Computed values

r2SCAN+rVV10 gives Rb(HF)F·H2O (P21) an atomic volume of 11.5 Å^3/atom.
r2SCAN+U gives Ag$_4$Mn$_3$O$_8$ (P4$_1$32) an atomic volume of 12.3 Å^3/atom.
r2SCAN+U predicts that Pb2MnF6 (C2/m) has an atomic volume of 14.9 Å^3/atom.
r2SCAN predicts that NaLiSiF$_6$ (P321) has an atomic volume of 11.1 Å^3/atom.
r2SCAN gives Na2Mo3O10 (Fmm2) an atomic volume of 12.3 Å^3/atom.
r2SCAN predicts that YbIn$_2$S$_4$ (Cccm) has an atomic volume of 23.9 Å^3/atom.
r2SCAN gives ScPd$_2$Ge (Pnma) an atomic volume of 16.8 Å^3/atom.
r2SCAN gives Na5ZnSiP (R3m) an atomic volume of 22.8 Å^3/atom.
As measured, Sn (I41/amd) has a volume of 27.05 Å³/atom (diffraction). r2SCAN predicts that BC8 tin has an atomic volume of 32.2 Å^3/atom.
r2SCAN predicts that Ce$_3$Co$_2$Pd$_2$P$_4$ (Immm) has an atomic volume of 17.5 Å^3/atom.
r2SCAN gives EuNb$_4$O$_6$ (P4/mmm) an atomic volume of 12.8 Å^3/atom.
r2SCAN gives Na2HfSe3 (C2/m) an atomic volume of 23.7 Å^3/atom.